Simulation summary

| compound | space group | case | theory | remark | result | lab value |
|---|---|---|---|---|---|---|
| Li2PbTiO4 | I-4m2 | at 4 GPa | PBE | - | lattice constant a 4.093 Å; lattice constant c 11.71 Å; density 5.635 g/cm³; mean distance to the nearest neighbour 2.067 Å; shortest distance from Ti to its first shell of neighbours 1.953 Å; longest distance from Ti to its first shell of neighbours 2.047 Å | - |
| Co3Pd | No. 47 | - | PET-OMat-S (machine-learned potential) | - | volume 12.1 Å³/atom | - |
| ilmenite-type zinc metagermanate | No. 148 | - | PBE+D3(BJ) | - | calculated smallest direct gap 2.181 eV | - |
| CoCuAl4O8 | F-43m | - | MACE-MPA-0 (machine-learned potential) | - | shear modulus (Hill average) 77.04 GPa; Young's modulus (Hill average) 201.5 GPa; elastic constant C11 238.4 GPa; elastic constant C12 143.3 GPa; elastic constant C44 106.5 GPa; Poisson's ratio (Hill average) 0.308 | - |
| SnCdO2 | No. 99 | at 1 gigapascals | r²SCAN+rVV10 | - | calculated smallest direct gap 1.236 eV | - |
| NbScB2 | No. 26 | - | MACE-MPA-0 (machine-learned potential) | - | formation energy -0.60 eV/atom | - |
| CaF2-type nickel disilicide | - | (001)-plane biaxial strain: +1.2% | PBE | - | density 4.678 g/cm³; mean distance to the nearest neighbour 2.366 Å; shortest distance from Si to its first shell of neighbours 2.366 Å; longest distance from Si to its first shell of neighbours 2.366 Å; strain normal to the (001) plane -1.657 % | unstrained NiSi2 (Fm-3m): density 4.83 g/cm³ |
| Bi2SnSe2Te2 | - | sheet | r2SCAN | doubtful | electron affinity 4.44 eV | - |
| aluminum arsenide | - | (001)-plane biaxial strain: +1.5% | PBEsol | without LO-TO splitting | highest zone-center phonon frequency 348 cm-1 | unstrained AlAs (zinc blende, F-43m): highest zone-centre phonon 363 cm⁻¹ (Raman) |
| CoMn6BiO12 | No. 1 | - | PBE+U | - | largest spin moment on one atom 4.020 μB | - |
| InAuSSe | No. 25 | - | LDA | - | calculated band gap 0.00 eV | - |
| NbTaHf2C4 | No. 12 | - | BLYP | - | density of states within about 0.2 eV of the Fermi level 0.306 states/eV per atom | - |
| GeSi2C2Sn | No. 44 | (010)-plane biaxial strain: +1.5% | PBEsol | - | density of states within about 0.2 eV of the Fermi level 0.256 states/eV per atom; mean in-plane stress, positive in tension 3.776 GPa | - |
| MoTiS3Se | No. 156 | ε = -1.5% along [11-20], all other strain components zero | GFN1-xTB (tight binding) | doubtful: it relaxed to a cell whose proportions differ from the given one's by over 8% | calculated band gap 0.30 eV | - |
| Ni3Pd3CoMn | No. 25 | - | PBE | - | volume 13.0 Å³/atom | - |
| Hf3Ti3N4 | R32 | - | PET-OMat-S (machine-learned potential) | - | bulk modulus 209 GPa | - |
| NiHfGe | No. 216 | - | PBE | - | lowest optical phonon at the zone centre (negative if imaginary) 189.5 cm⁻¹ | - |
| AlB2-type HfB2 | P6/mmm | +1.6% uniaxial strain along [0001], other dimensions held | LDA (VWN) | - | density of states within about 0.2 eV of the Fermi level 0.101 states/eV per atom | - |
| VMoTe2 | P-3m1 | - | PBEsol | doubtful: it includes the strain energy of another functional's geometry | formation energy -0.01 eV/atom | - |
| Al8MoTi3 | No. 44 | (001)-plane biaxial strain: +1.5% | MACE-MPA-0 (machine-learned potential) | - | energy relative to the unstrained cell 4.015 meV/atom; mean in-plane stress, positive in tension 2.632 GPa | - |
| MgPb2SSe2 | No. 71 | - | PBEsol | - | lattice constant a 4.055 Å; lattice constant b 5.969 Å; lattice constant c 12.44 Å; density 6.937 g/cm³; mean distance to the nearest neighbour 2.791 Å; shortest distance from Se to its first shell of neighbours 2.724 Å | - |
| Ga4S3Te3 | No. 12 | - | r²SCAN+rVV10 | - | density 5.239 g/cm³; mean distance to the nearest neighbour 2.473 Å; lattice constant a 19.67 Å; lattice constant b 3.646 Å; lattice constant c 6.763 Å; β of the conventional cell 97.81 ° | - |
| CaYFe4O7 | C2 | - | PBE+U | - | lattice constant a 8.704 Å; lattice constant b 8.968 Å; lattice constant c 6.216 Å; β of the conventional cell 133.7 ° | - |
| PbO | - | sheet, +3% uniaxial strain in its plane, at right angles to a shortest lattice vector | rSCAN | - | ionization energy 4.82 eV | - |
| Hf2Se3Te | No. 164 | - | PBE+D3(BJ) | - | volume 25.2 Å³/atom | - |
| cubic perovskite barium manganite | - | - | RPBE | - | largest spin moment on one atom 2.494 μB | BaMnO3 (hexagonal, P63/mmc): ordered moment 3 μB (for Mn, 1.8 K) |
| GaInPAs | No. 160 | ε_biax = +1% in the (0001) plane, all other strains zero | PBE | without LO-TO splitting | highest zone-center phonon frequency 318 cm-1 | - |
| bismuth arsenate | No. 88 | - | PET-MAD-S 1.6+D3(BJ) (machine-learned potential) | - | volume 12.5 Å³/atom | volume 12.58 Å³/atom (diffraction) |
| Al5PAs3Sb | Imm2 | - | PBE | - | calculated band gap 1.10 eV | - |
| Cu7MnAs4 | P-42m | at 1 GPa | PBE | - | density of states within about 0.4 eV of the Fermi level 0.350 states/eV per atom; spin polarisation near the Fermi level 27.11 %; largest spin moment on one atom 2.834 μB | - |
| Mg2Zn2S2SeTe | P1 | -3% biaxial strain in the (001) plane, other dimensions held | PBE | - | mean distance to the nearest neighbour 2.406 Å; shortest distance from Zn to its first shell of neighbours 2.317 Å; longest distance from Zn to its first shell of neighbours 2.595 Å | - |
| ZrAl2MgO6 | No. 155 | at 4.5 gigapascals | PBE | - | volume 9.5 Å³/atom | - |